Calculated properties

* trigonal SSe₅V₂Zr (P3m1, #156), -3.6% biaxial strain in the (0001) plane: r2SCAN density of states within about 0.2 eV of the Fermi level 0.377 states/eV per atom, spin polarisation near the Fermi level 54.22 %, largest spin moment on one atom 1.265 μB
* NiCrP (P-62m): PBEsol density of states within about 0.2 eV of the Fermi level 1.018 states/eV per atom, spin polarisation near the Fermi level 13.50 %, largest spin moment on one atom 0.724 μB
* tetragonal CNbSiTa (P4/mmm, #123): PBEsol density of states within about 0.2 eV of the Fermi level 0.515 states/eV per atom, mean Fermi velocity 5.951 10⁵ m/s
* dhcp gold, +1.5% uniaxial strain along [0001]: PBEsol (remark: doubtful: the k-mesh, or the interpolation on it, may be too coarse) density of states within about 0.2 eV of the Fermi level 0.294 states/eV per atom
* NiAs-type zirconium monotelluride: optB86b-vdW density of states within about 0.2 eV of the Fermi level 0.343 states/eV per atom, energy relative to the Pnma structure 27.61 meV/atom
* rhombohedral Co₂NiRuSi₄ (R3̄m, #166): r2SCAN density of states within about 0.2 eV of the Fermi level 0.368 states/eV per atom
* trigonal MoS₂Se₂Sn (P3m1, #156), +1.6% biaxial strain in the (0001) plane: LDA (VWN) density of states within about 0.2 eV of the Fermi level 0.250 states/eV per atom
* zinc-blende nickelous oxide (F4̄3m, #216): r2SCAN density of states within about 0.2 eV of the Fermi level 0.722 states/eV per atom, mean Fermi velocity 2.059 10⁵ m/s, spin polarisation near the Fermi level -99.98 %, largest spin moment on one atom 1.631 μB; vs measured: NiO (rhombohedrally distorted rocksalt, antiferromagnetic, Fm-3m): ordered moment = 1.9 μB (for Ni, 7.7 K, neutron powder diffraction)
* orthorhombic AlGa₃Hf₄ (Pmmm, #47): RPBE density of states within about 0.2 eV of the Fermi level 0.728 states/eV per atom
* tetragonal KLaNb₂O₆ (P4/mmm, #123): r2SCAN+rVV10 density of states within about 0.2 eV of the Fermi level 0.286 states/eV per atom
* rhombohedral N₂VW (R3̄m, #166), at 10 GPa: LDA (remark: doubtful) density of states within about 0.2 eV of the Fermi level 0.753 states/eV per atom, mean Fermi velocity 3.732 10⁵ m/s
* HfS₄V, two-dimensional crystal, +4% biaxial strain in its plane: RPBE density of states within about 0.2 eV of the Fermi level 0.610 states/eV per atom, spin polarisation near the Fermi level 98.98 %, largest spin moment on one atom 1.320 μB, energy relative to the unstrained cell 29.08 meV/atom, mean in-plane stress, positive in tension 2.996 N/m
* rhombohedral AgNi (R3̄m, #166): PBEsol density of states within about 0.2 eV of the Fermi level 0.997 states/eV per atom, mean Fermi velocity 3.223 10⁵ m/s, spin polarisation near the Fermi level -49.95 %, largest spin moment on one atom 0.321 μB, energy relative to the P4/mmm structure -9.11 meV/atom
* rhombohedral iron palladium (R3̄m, #166), -1% biaxial strain in the (0001) plane: PBEsol density of states within about 0.2 eV of the Fermi level 0.801 states/eV per atom, mean Fermi velocity 4.019 10⁵ m/s, spin polarisation near the Fermi level -64.59 %, largest spin moment on one atom 2.823 μB, energy relative to the unstrained cell 3.215 meV/atom, mean in-plane stress, positive in tension -3.787 GPa; vs measured: unstrained FePd (P4/mmm): ordered moment = 2.9 μB (for Fe, neutron diffraction)
* rhombohedral NiPtSe₂ (R3m, #160): r2SCAN+rVV10 density of states within about 0.2 eV of the Fermi level 0.543 states/eV per atom, mean Fermi velocity 5.978 10⁵ m/s
* orthorhombic HfN₃VZr (Imm2, #44), -1% biaxial strain in the (001) plane: PBEsol density of states within about 0.2 eV of the Fermi level 0.481 states/eV per atom, spin polarisation near the Fermi level 18.26 %, largest spin moment on one atom 0.991 μB, energy relative to the unstrained cell 3.518 meV/atom, mean in-plane stress, positive in tension -5.021 GPa
* Pt2Mo-type Ni₂V, +4.5% uniaxial strain along [100], other dimensions held: LDA density of states within about 0.2 eV of the Fermi level 0.933 states/eV per atom, mean Fermi velocity 3.125 10⁵ m/s
* Na2CoGeO4 (P-3m1): PBEsol density of states within about 0.2 eV of the Fermi level 0.387 states/eV per atom
* tetragonal HfSrZn₂ (P4/mmm, #123), +2% uniaxial strain along [001], other dimensions held: PBEsol density of states within about 0.2 eV of the Fermi level 0.597 states/eV per atom, energy relative to the unstrained cell 2.280 meV/atom, uniaxial stress, positive in tension 1.932 GPa
* tetragonal Ga₂Pt₂Y (I4/mmm, #139), -4.5% biaxial strain in the (110) plane, other dimensions held: PBE density of states within about 0.2 eV of the Fermi level 0.490 states/eV per atom, mean in-plane stress, positive in tension -17.31 GPa
* LaFe3Sn2 (P6/mmm), +1.6% biaxial strain in the (0001) plane, other dimensions held: PBE density of states within about 0.2 eV of the Fermi level 0.979 states/eV per atom, spin polarisation near the Fermi level -19.24 %, largest spin moment on one atom 2.406 μB, energy relative to the unstrained cell 5.707 meV/atom, mean in-plane stress, positive in tension 3.010 GPa
* NaZn2 (P6/mmm), at 16 GPa: PBEsol density of states within about 0.2 eV of the Fermi level 0.250 states/eV per atom
* orthorhombic cobalt monoboride (Pnma, #62), -0.75% biaxial strain in the (001) plane: PBEsol (remark: doubtful) density of states within about 0.2 eV of the Fermi level 0.158 states/eV per atom
* tetragonal Cu₂Se₂Tl (I4/mmm, #139): PBE density of states within about 0.2 eV of the Fermi level 0.497 states/eV per atom
* trigonal Ag₂Au₂NaP₄ (P3̄m1, #164): PBEsol density of states within about 0.2 eV of the Fermi level 0.398 states/eV per atom
* Ba3Al2Si2 (Immm), +1% biaxial strain in the (010) plane: PBEsol density of states within about 0.2 eV of the Fermi level 0.521 states/eV per atom, energy relative to the unstrained cell 1.319 meV/atom, mean in-plane stress, positive in tension 0.803 GPa
* orthorhombic N₅Ti₄V (Immm, #71): rev-vdW-DF2 density of states within about 0.2 eV of the Fermi level 0.507 states/eV per atom
* monoclinic AlCo₂Ir (C2/m, #12), on the lattice of Co2NiAl: PBE density of states within about 0.2 eV of the Fermi level 0.925 states/eV per atom, mean Fermi velocity 2.818 10⁵ m/s
* La2RuAlO6 (P4/mmm), at 4 GPa: LDA density of states within about 0.2 eV of the Fermi level 0.275 states/eV per atom
* tetragonal AgInTe₂ (P4̄2₁m, #113), +3% biaxial strain in the (100) plane: vdW-DF-cx (remark: doubtful) density of states within about 0.2 eV of the Fermi level 0.271 states/eV per atom
* Cu4Al3 (C2/m), +1% biaxial strain in the (001) plane: r2SCAN density of states within about 0.2 eV of the Fermi level 0.241 states/eV per atom, energy relative to the unstrained cell 0.796 meV/atom, mean in-plane stress, positive in tension 0.889 GPa
* MgY4ScRh2 (R-3m): optB88-vdW density of states within about 0.2 eV of the Fermi level 0.931 states/eV per atom